Computed values

r2SCAN gives ZnAl2SnP4 [I-42m] a mh* (harmonic average over directions) of 0.281 mₑ.

LAK predicts that Si₇C [Pmm2, orthorhombic] (uniaxial strain ∥ [100]: -0.8%) has an E(ε) − E(0) of 0.751 meV/atom and a uniaxial stress (+ tensile, − compressive) of -1.664 GPa.

PBEsol gives CdB2SiO6 [R-3] a Debye temperature ΘD from the average sound velocity of 658.3 K.

r²SCAN+D3(BJ) gives RbLiCl₂ (rubidium lithium chloride) [Cmcm, orthorhombic] a calculated smallest valence-to-conduction band gap at the same k-point of 5.960 eV.

PBEsol predicts that L12 trinickel silicide has a density of states N(E) averaged over approximately EF ± 0.2 eV of 0.554 states/eV per atom, an average band velocity magnitude at EF of 1.508 10⁵ m/s, a ħω_p (directional average) of 1.843 eV and a direction-averaged resistivity scaling figure of merit (ρ0λ) of 24.26 10⁻¹⁶ Ω m².

LDA+SOC gives Na₂ThP₂ (sodium thorium phosphide) [P3̄m1, trigonal] (uniaxial strain ∥ [0001]: +1.5%) a V/N of 24 Å^3/atom.

HSE06+D3(BJ) gives TaRe₃S₄Se₄ [P3m1, trigonal] a calculated band gap of 0.0 eV.

r2SCAN gives Ba₂SnS₃ (barium tin sulfide) [C2/c, monoclinic] an average electron effective mass of 0.69 mₑ.

r2SCAN gives the Mg-Cu-Al compound Mg₄CuAl [I422, tetragonal] a basal-plane resistivity due to electron-phonon scattering at 300 K of 8.672 μΩ cm, a phonon-limited electrical resistivity ρc at 300 K of 9.538 μΩ cm, an electron-phonon interaction constant lambda of 0.361 and a conduction-electron mean free path at 300 K of 13.82 nm.

PBEsol gives MgAg₂GeSe₄ [I4̄, tetragonal] (uniaxial strain ∥ [100]: -0.8%) a V/N of 25 Å^3/atom.

MACE-MPA-0 (machine-learned potential) predicts that InGaPSb [P3m1, trigonal] has a V/N of 28 Å^3/atom.

r2SCAN predicts that Bi3SbIn4O12 [Pm] has a V/N of 14 Å^3/atom.

PBEsol gives Hg₂Cd₄S₃Se₃ [P3m1, trigonal] (lattice parameters set to Hg₂Zn₄S₃Se₃ values) a lowest q = 0 optical phonon frequency ν_opt (minus sign if imaginary) of -26.31 cm-1.

HSE06 gives In₃AlSb₂As₂ [C2, monoclinic] (pressure: 2 GPa) a d_max from As to its first coordination shell of 2.635 Å and a (V − V0)/V0 of -3.375 %.

HSE06 gives B₂NP [P3m1, trigonal] ((101̄0)-plane biaxial strain: +3%, cell clamped out of plane) a lowest q = 0 optical phonon frequency ν_opt (minus sign if imaginary) of 299.2 cm-1.

HSE06 predicts that the Ru-Rh compound Ru₇Rh [P6̄m2, hexagonal] has a calculated band gap of 0.0 eV.

PBEsol predicts that Ba₂Cu₂Cd₂S₅ (barium copper cadmium sulfide) [C2/m, monoclinic] (uniaxial strain ∥ [001]: +1%) has a lowest q = 0 optical phonon frequency ν_opt (minus sign if imaginary) of 34.97 cm-1.

BEEF-vdW gives the Ru-Au compound RuAu₃ [Pm3̄m, cubic] (lattice parameters set to RuPt₃ values) (remark: without LO-TO splitting) a top zone-centre optical mode of 210 cm-1.

rSCAN gives tritin tetroxide [P2₁/c, monoclinic] (under biaxial strain of +3.6% in the (100) plane) a calculated smallest valence-to-conduction band gap at the same k-point of 2.638 eV.

rSCAN predicts that B₅N₃Sb₂ [Imm2, orthorhombic] has a density of states N(E) averaged over approximately EF ± 0.2 eV of 0.140 states/eV per atom.

Experiment gives unstrained Ca2SiO4 (P21/c) a volume of 12.24 Å³/atom (diffraction). r²SCAN+D4 gives K2NiF4-type C2S (under biaxial strain of -1% in the (100) plane) a V/N of 10 Å^3/atom.

r2SCAN gives sodium zinc arsenate [I4̄, tetragonal] (uniaxial strain ∥ [100]: +1%) a V/N of 14 Å^3/atom.

PBEsol+DMFT predicts that Hf₂TiInC (hafnium titanium indium carbide) [P4/mmm, tetragonal] has a largest local d moment surviving at long times in the paramagnet of 0.312 μ_B, a maximum instantaneous local moment of a d shell of 1.609 μ_B and a quasiparticle mass renormalization of 1.220.

HSE12 gives the Ti-V-Pd compound Ti₂V₃Pd [R3̄m, rhombohedral] a V/N of 15 Å^3/atom.

HSE06 predicts that Si2ZrTiO8 [Imm2] has a ρ_calc of 4.645 g cm⁻³, an average distance from each atom to its closest neighbor of 1.793 Å, a unit-cell parameter a of 6.182 Å, a lattice constant b of 6.382 Å, a c-axis length of 5.858 Å and an average distance from the Si site to its 6 nearest neighbors of 1.825 Å.

optB88-vdW gives HfSeTe [P3m1] (+1% biaxial strain in the (0001) plane) a V/N of 29 Å^3/atom.

rVV10 gives 1T-vanadium diselenide [P3̄m1, trigonal] (+1.5% shear deformation between [11̄00] and [112̄0]) a total magnetic moment per atom of 0.3 Bohr magnetons per atom.

PBEsol predicts that TaV₃Ge₂C₂ [P3m1, trigonal] has a ΔEf of -0.6 eV/atom.

HISS gives Bi4As2Se3S [Cm] a calculated band gap of 0.8 eV.

HISS gives CoSnCl₅F [P1, triclinic] a calculated band gap of 4.3 eV.

r2SCAN gives Fr₂ZnCdI₆ (francium zinc cadmium iodide) [P3̄m1, trigonal] a mh* (harmonic average over directions) of 0.869 mₑ.

LDA gives Mg₃Hg₃Se₅Te [P3m1, trigonal] a V/N of 28 Å^3/atom.